Simulation summary

At the r2SCAN meta-GGA level, AgCuCdSiS$_4$ in I$\bar{4}$ shows a direction-averaged hole mass m$_h$ (harmonic mean) of 0.591 mₑ.

According to r2SCAN meta-GGA, TiRuO$_3$ in R$\bar{3}$ has a lowest zone-center optical phonon frequency (negative if imaginary) of 173.5 cm⁻¹.

According to PBEsol+DMFT, Ti4SnN2O in P-6m2 has a largest lasting magnetic moment of any d shell in the paramagnetic regime of 0.119 μ_B, a highest instantaneous on-site magnetic moment of the d electrons of 1.556 μ_B and a QP mass enhancement of 1.217.

At the r2SCAN+D3(BJ)-ATM level, brookite titanium(IV) oxide in Pbca (ε_[001] = -1.6%, uniaxial) shows an average volume per atom of 10.6 Å^3/atom. In the lab, unstrained TiO2 (Pbca) shows a volume of 10.72 Å³/atom (diffraction).

At the MACE-MPA-0 (machine-learned potential) level, AgSc2In in Pmmm shows an average volume per atom of 21.5 Å^3/atom.

At the r2SCAN+D3(BJ)-ATM level, potassium iododichloride in P6$_3$/mmc shows an electron band mass of 0.85 mₑ.

At the PET-OMAD-S (machine-learned potential) level, AgInSSe in Cc shows an incompressibility of 53 GPa.

According to DFT (PBEsol), GdSiO in C2/m (+1% uniaxial strain along [11-20]) has an average volume per atom of 17.4 Å^3/atom.

According to SevenNet-l3i5 (machine-learned potential), YNi$_3$Zn$_2$ in P6/mmm has an average volume per atom of 14.8 Å^3/atom.

At the r2SCAN+SOC level, TaWGeSi$_3$ in P4mm (remark: doubtful: it includes the strain energy of another functional's geometry) shows a formation energy from the elements of -0.23 eV atom⁻¹.

According to HISS, FrPtH2 in Cmcm has a computed bandgap of 0.00 eV.

At the PET-OMat-S (machine-learned potential) level, TaPd$_2$ in Immm (ε_[001] = -2.25%, uniaxial) (remark: without LO-TO splitting) shows a top zone-centre optical mode of 207 cm⁻¹.